r2SCAN+rVV10 gives Ca8SnBi5 (I-4) a shear modulus μ of 20.7 GPa, a Young modulus of 52.3 GPa, a ν of 0.27, a ρ_calc of 5.57 g/cm3, a bulk modulus B of 37.1 GPa and a universal anisotropic index of 0.48.

r2SCAN predicts that Ba2Pt3Zn6 (P-62m, no. 189) has a shear modulus μ of 21.9 GPa, a Young modulus of 58.6 GPa, a ν of 0.34, a ρ_calc of 9.01 g/cm3, a bulk modulus B of 58.0 GPa and a universal anisotropic index of 0.26.

r2SCAN gives La2Ag3Au (Pmm2, no. 25) a shear modulus μ of 16.8 GPa, a Young modulus of 46.4 GPa, a ν of 0.38, a ρ_calc of 8.97 g/cm3, a bulk modulus B of 58.9 GPa and a universal anisotropic index of 0.68.

r2SCAN gives Y2Ru5SnSi2 (P4/mbm) a shear modulus μ of 92.4 GPa, a Young modulus of 236 GPa, a ν of 0.28, a ρ_calc of 8.69 g/cm3, a bulk modulus B of 179 GPa and a universal anisotropic index of 0.09.

r2SCAN gives YMg2Ru (Cmcm, no. 63) a shear modulus μ of 30.3 GPa, a Young modulus of 79.3 GPa, a ν of 0.31, a ρ_calc of 4.64 g/cm3, a bulk modulus B of 68.9 GPa and a universal anisotropic index of 1.1.

r2SCAN predicts that Mg4PdGa2 (Cmmm) has a shear modulus μ of 43.2 GPa, a Young modulus of 106 GPa, a ν of 0.22, a ρ_calc of 4.33 g/cm3, a bulk modulus B of 64.0 GPa and a universal anisotropic index of 0.31.

r2SCAN predicts that MgIrBi (F-43m) has a shear modulus μ of 31.9 GPa, a Young modulus of 85.9 GPa, a ν of 0.35, a ρ_calc of 10.8 g/cm3, a bulk modulus B of 93.5 GPa and a universal anisotropic index of 0.01.

r2SCAN gives Y3AgAl2 (P4/mmm, no. 123) a shear modulus μ of 35.6 GPa, a Young modulus of 90.7 GPa, a ν of 0.27, a ρ_calc of 5.02 g/cm3, a bulk modulus B of 66.9 GPa and a universal anisotropic index of 1.8.

r2SCAN gives Ba2Ag2Zn (C2/m) a shear modulus μ of 10.5 GPa, a Young modulus of 27.8 GPa, a ν of 0.33, a ρ_calc of 5.77 g/cm3, a bulk modulus B of 26.1 GPa and a universal anisotropic index of 0.17.

r2SCAN+rVV10 predicts that ordered CoSe0.5S0.5 (P2, no. 3) has a shear modulus μ of 23.7 GPa, a Young modulus of 54.7 GPa, a ν of 0.15, a ρ_calc of 5.42 g/cm3, a bulk modulus B of 23.0 GPa and a universal anisotropic index of 1.8.

r2SCAN predicts that Hf4TiIn3 (P4/mmm, no. 123) has a shear modulus μ of 48.3 GPa, a Young modulus of 126 GPa, a ν of 0.30, a ρ_calc of 10.9 g/cm3, a bulk modulus B of 107 GPa and a universal anisotropic index of 1.9.

r2SCAN+rVV10 predicts that C17H16OS (P-1, no. 2) has a shear modulus μ of 3.8 GPa, a Young modulus of 10.4 GPa, a ν of 0.35, a ρ_calc of 1.37 g/cm3, a bulk modulus B of 11.5 GPa and a universal anisotropic index of 5.3.

r2SCAN gives Y2AgZn3Ga4 (P-4m2) a shear modulus μ of 41.4 GPa, a Young modulus of 107 GPa, a ν of 0.30, a ρ_calc of 6.89 g/cm3, a bulk modulus B of 87.1 GPa and a universal anisotropic index of 0.25.

Measurements on K2SeBr6 (Fm-3m) find a bulk modulus of 16.7 GPa (Brillouin scattering / ultrasonics). r2SCAN+rVV10 gives K2SeBr6 (Fm-3m) a shear modulus μ of 9.5 GPa, a Young modulus of 24.4 GPa, a ν of 0.28, a ρ_calc of 3.81 g/cm3, a bulk modulus B of 18.8 GPa and a universal anisotropic index of 0.59.

r2SCAN+rVV10 predicts that PbS2 (Pa-3, no. 205) has a shear modulus μ of 8.5 GPa, a Young modulus of 24.1 GPa, a ν of 0.42, a ρ_calc of 5.52 g/cm3, a bulk modulus B of 48.7 GPa and a universal anisotropic index of 1.5.

r2SCAN gives ScHf2Co3 (P4/mmm) a shear modulus μ of 81.2 GPa, a Young modulus of 203 GPa, a ν of 0.25, a ρ_calc of 10.1 g/cm3, a bulk modulus B of 136 GPa and a universal anisotropic index of 0.02.